Calculated properties

Formula, Space group, System, measured, Functional, Remark, Result
AuIn4P2, C2/m, -, -, SG4, -, electronic DOS in a window of about ±0.2 eV centered on the Fermi energy 0.337 states/eV per atom
orthorhombic UIrSi, "Pnma, No. 62", +1.5% biaxial strain parallel to (001), -, r2SCAN, -, electronic DOS in a window of about ±0.4 eV centered on the Fermi energy 0.992 states/eV per atom; spin polarization around the Fermi energy 31.74 %; max. atomic spin moment ms 1.906 μB
SiO2, I41/amd, -1% uniaxial strain along [100], -, BKS (force field), -, energy relative to the unstrained structure 0.809 meV atom⁻¹; stress along the uniaxial loading direction (positive for tension) -1.265 GPa
orthorhombic Ni5Si, "Cmmm, No. 65", +0.8% biaxial strain parallel to (001), -, PBEsol, -, volume per atom 10.5 Å3/atom
hexagonal In3AuAl3Ge2, "P-62m, No. 189", -1.2% biaxial strain parallel to (10-10), -, r2SCAN, -, volume per atom 19.8 Å3/atom
trigonal MgScPt2Ga2, "P-3m1, No. 164", -, -, r2SCAN-L, -, electronic DOS in a window of about ±0.2 eV centered on the Fermi energy 0.435 states/eV per atom
tetragonal LiMnBi, "P4/nmm, No. 129", -, -, PBEsol, not the ground state; doubtful, MCA energy (positive for easy-axis anisotropy) 0.808 meV atom⁻¹; uniaxial magnetocrystalline anisotropy constant Ku (positive for easy axis) 5.654 MJ/m³
GeSb2Te4, R3m, +0.75% shear strain between [1-100] and [0001], -, LDA, -, calculated bandgap 0.19 eV
monoclinic TiCrNb2C4, "C2/m, No. 12", -, -, r2SCAN, -, electronic DOS in a window of about ±0.2 eV centered on the Fermi energy 0.259 states/eV per atom; spin polarization around the Fermi energy -13.09 %; max. atomic spin moment ms 2.256 μB
triclinic Zn2As2O7, "P-1, No. 2", -, "Zn2As2O7 (C2/c): volume = 12.13 Å³/atom (240 K, diffraction)", r2SCAN, -, volume per atom 12.0 Å3/atom
tetragonal Ti2ZrCo3, "P4/mmm, No. 123", lattice parameters set to Hf2ZrCo3 values, -, PBEsol+SOC, doubtful, magnetic moment 0.36 Bohr magnetons per atom
rhombohedral K2MnGeF6, "R-3, No. 148", "spiral order, spins rotating in 120° steps", -, PBEsol, -, ⟨dNN⟩ 2.225 angstrom
Sc3CuAu, P2/m, -, -, r2SCAN, -, electronic DOS in a window of about ±0.2 eV centered on the Fermi energy 0.782 states/eV per atom
tetragonal FePt4PdAs, "P4/mmm, No. 123", -, -, LDA, doubtful: it includes the strain energy of another functional's geometry, ΔHf -0.17 eV per atom
tetragonal Zr4CoNi, "I422, No. 97", -, -, r2SCAN, -, electronic DOS in a window of about ±0.2 eV centered on the Fermi energy 1.139 states/eV per atom; G_VRH 24.17 GPa; VRH-averaged elastic modulus E 68.04 GPa; elastic constant C11 166.2 GPa; elastic constant C12 145.8 GPa; elastic constant C13 82.17 GPa
stillwellite-type PbBPO5, -, -, -, vdW-DF2, -, calculated bandgap 4.40 eV
trigonal LiNiO6I, "P312, No. 149", -, -, PET-OMAD-S (machine-learned potential), -, volume per atom 11.2 Å3/atom
tetragonal NbRu2Fe, "P4/mmm, No. 123", -, -, HSE06, -, electronic DOS in a window of about ±0.2 eV centered on the Fermi energy 0.251 states/eV per atom; spin polarization around the Fermi energy -19.61 %; max. atomic spin moment ms 3.668 μB
monoclinic CsRb3Cu2Sn2, "Pm, No. 6", -, -, N12, -, calculated bandgap 0.00 eV
hexagonal ScTiNi4Al2, "P-6m2, No. 187", -, -, SevenNet-l3i5 (machine-learned potential), -, lowest ω_opt(Γ) (< 0 if imaginary) 89.86 cm⁻¹
Mg2AgBr5, Cmcm, -, -, r2SCAN+D3(BJ), -, calculated bandgap 2.92 eV
Pb4H6Cl10Si4, P-1, -2.4% uniaxial strain along [100], -, r2SCAN+D3(BJ), -, longest Pb–X distance (X = first-shell neighbor) 1.774 angstrom; ⟨ε⊥⟩ 0.294 %
tetragonal Nb3ZnIn2, "P4/mmm, No. 123", at a pressure of 9 GPa, -, r2SCAN, -, dilatation ΔV/V -5.408 %
W3MoO12, Pmm2, at 4 GPa, -, PBEsol, -, volume per atom 13.6 Å3/atom